Calculated properties

compound & space group & system & method & remark & result & experiment \\
\hline
Sn3Pt2S8Se2 & P3m1 & -1.5% uniaxial strain along [11-20] & optB86b-vdW & - & volume 21.7 Å³/atom & - \\
SnSiO4 & I-4 & -1.2% uniaxial strain along [100] & PBEsol & - & calculated band gap 3.28 eV & - \\
tetragonal Ba2ScO3F & P4/nmm & - & PBEsol & - & elastic Debye temperature 363.0 K & - \\
tetragonal Ti3Au & P4/mmm & (001) plane strained biaxially by +1% & PBEsol+DMFT & - & largest lasting moment of a d shell in the paramagnet 0.211 μB; largest instantaneous moment of a d shell 1.683 μB; mass enhancement of the quasiparticles 1.221 & - \\
monoclinic KRbIn2As2O & Cm & shear strain of +1.5% between the [010] and [100] directions & r2SCAN & without LO-TO splitting & highest zone-center phonon frequency 583 cm-1 & - \\
rhombohedral Nb2WB6 & R-3m & - & AM05 & - & density of states within about 0.2 eV of the Fermi level 0.405 states/eV per atom & - \\
tetragonal RbLiHgTe2 & I-4m2 & - & r2SCAN & - & hole mass (harmonic mean over directions) 0.292 m_e & - \\
tetragonal CaZr2Ir2 & I4/mmm & (001) plane strained biaxially by -3% & r2SCAN & - & strain normal to the (001) plane 3.052 % & - \\
tetragonal MgCdSc8Zr2 & I4/mmm & (110)-plane biaxial strain: +1.6%, cell clamped out of plane & HSE06 & - & calculated band gap 0.00 eV & - \\
PtGaSi & F-43m & - & r2SCAN & - & formation energy -0.54 eV/atom & - \\
trigonal Cd5PbSe4Te2 & P3m1 & - & PBEsol & without LO-TO splitting & highest zone-center phonon frequency 190 cm-1 & - \\
tetragonal ScPtCd & I4mm & - & HSE06 & - & density of states within about 0.2 eV of the Fermi level 0.212 states/eV per atom; mean Fermi velocity 7.833 10⁵ m/s & - \\
tetragonal BaO2 & - & +1.5% uniaxial deformation along [001] & r2SCAN+D3(BJ)-ATM & - & static dielectric constant 13.8 & unstrained BaO2 (C11, I4/mmm): static permittivity 10.7 (at 2 MHz) \\
orthorhombic Hf3Cu2Ag & Cmm2 & - & optB88-vdW & - & calculated band gap 0.00 eV & - \\
tetragonal Pt2Au & I4/mmm & - & HSE06 & without LO-TO splitting & highest zone-center phonon frequency 160 cm-1 & - \\
monoclinic BeMg3SeTe2S & Cm & - & LDA & doubtful & hole mass (harmonic mean over directions) 0.582 m_e & - \\
orthorhombic Pb2MgSSe2 & Imm2 & -0.75% uniaxial deformation along [100] & r2SCAN & - & energy relative to the unstrained cell 0.338 meV/atom; uniaxial stress, positive in tension -0.568 GPa & - \\
orthorhombic SrO2 & Cmcm & - & r2SCAN & - & energy relative to the C2/c structure 55.56 meV/atom & - \\
orthorhombic InGaS3 & Cmc2_1 & -1% uniaxial deformation along [100] & r2SCAN+D3(BJ) & - & calculated band gap 2.34 eV & unstrained InGaS3 (P61): band gap 2.73 eV (imaging spectroscopic ellipsometry) \\
tetragonal Pt4Pd6LiCu & I4/mmm & - & r2SCAN+SOC & - & density of states within about 0.4 eV of the Fermi level 1.135 states/eV per atom; energy of mixing from Pt2Pd3Cu and Pt2Pd3Li in the P4/mmm structure -10.07 meV/atom & - \\
rhombohedral SnGePAs & R3m & - & PET-OMat-S (machine-learned potential) & - & formation energy 0.10 eV/atom & - \\
trigonal Hg6SSe4Te & P3m1 & - & PBEsol & without LO-TO splitting & highest zone-center phonon frequency 245 cm-1 & - \\
triclinic Cs3CuF6 & P-1 & P = 2 GPa & r2SCAN & - & largest spin moment on one atom 1.226 μB & - \\
rhombohedral Al2B3N5 & R3m & P = 10 GPa & evGW0@PBEsol & - & calculated band gap 4.12 eV & - \\
tetragonal Cu2InAlSe4 & I-42m & - & PET-OMat-S (machine-learned potential) & - & elastic constant C44 32.76 GPa; Poisson's ratio (Hill average) 0.322; longitudinal speed of sound in a polycrystal 4.197 km/s; transverse speed of sound in a polycrystal 2.152 km/s; elastic Debye temperature 249.9 K & - \\
orthorhombic Ru2CuAl3 & Cmmm & P = 2.5 GPa & r2SCAN & - & lattice constant a 4.109 Å; lattice constant b 12.44 Å; lattice constant c 3.039 Å; density 7.413 g/cm³; mean distance to the nearest neighbour 2.527 Å; shortest distance from Al to its first shell of neighbours 2.494 Å & - \\
WMo2S2Se4 & Cm & -1.2% uniaxial strain along [010] & HISS+SOC & - & calculated band gap 1.51 eV & - \\
VWAuPt & Pmmm & - & r2SCAN & - & lowest optical phonon at the zone centre (negative if imaginary) 61.75 cm⁻¹ & - \\
monoclinic LiLu2RuO6 & P2_1/c & - & r2SCAN & doubtful & hole mass (harmonic mean over directions) 2.141 m_e & - \\
rhombohedral Hg7Se3Te4 & R3m & - & r2SCAN & - & volume 32.9 Å³/atom & - \\
monoclinic SrTiF5 & C2/c & - & PBEsol & - & bulk modulus 66 GPa & - \\
La3Y3Au4Zn2 & I4/mmm & - & AM05 & - & volume 23.9 Å³/atom & - \\